DFT results

According to SCAN, Hf2ZrVO8 (Cmmm) has a maximum site-projected spin moment of 0.984 μ_B.
According to DFT (r2SCAN), rock salt titanium(III) nitride (Fm-3m, no. 225) (under uniaxial strain of +0.5% in the [110] direction) has a volume of 9.6 Å^3/atom. Measurements on unstrained TiN (Fm-3m) find a volume of 9.51 Å³/atom (diffraction).
At the GFN1-xTB (tight binding) level, SnPb3Se4 (Pm-3m) shows a volume of 25.0 Å^3/atom.
At the DFT (LDA) level, zinc blende gallium mononitride (F-43m, no. 216) (under uniaxial strain of +1.6% in the [001] direction) shows a calculated VBM–CBM gap of 1.75 eV. Experiment gives unstrained GaN (cubic, F-43m) a band gap of 3.3 eV.
At the DFT-PBEsol level, tetragonal Cl1 Cs4 F2 I1 (P4/m, no. 83) shows a volume of 35.1 Å^3/atom.
At the PBEsol0 level, tetragonal Hf3 O8 Sn1 (P4/mmm, no. 123) (with the lattice vectors of Hf3GeO8) shows a calculated VBM–CBM gap of 3.93 eV.
At the DFT (r2SCAN) level, trigonal Co1 Cu1 (P3m1, no. 156) (+0.75% isotropic strain within the (0001) plane) shows a magnetic moment of 0.90 μB/atom.
According to SCAN, monoclinic Mn1 Pd1 (C2/m, no. 12) (pressurized to 3 GPa) has a density of states within about 0.4 eV of the Fermi energy of 0.525 states/eV per atom and a maximum site-projected spin moment of 3.917 μ_B. In experiments on Mn1 Pd1 (P4/mmm) at ambient pressure, the ordered moment is 4.4 μB (for Mn, neutron diffraction).
According to DFT-PBEsol, α-trilithium nitride (+0.5% isotropic strain within the (0001) plane) has a volume of 11.0 Å^3/atom. Experimentally, unstrained Li3N (P6/mmm) has a volume of 11.36 Å³/atom (diffraction).
At the DFT (r2SCAN) level, monoclinic As2 Cr1 K1 O7 (C2, no. 5) (remark: doubtful: it includes the strain energy of another functional's geometry) shows an enthalpy of formation of -1.70 eV per atom.
At the DFT (r2SCAN) level, 10H-carborundum (P3m1, no. 156) (under uniaxial strain of -1% in the [1-100] direction) shows a calculated VBM–CBM gap of 2.25 eV. In experiments on unstrained SiC (α (hexagonal), P63mc), the band gap is 2.9 eV.
At the PBE+D3(BJ) level, trigonal S4 V1 Zr1 (P-3m1, no. 164) (+1% isotropic strain within the (0001) plane) shows a magnetic moment of 0.17 μB/atom.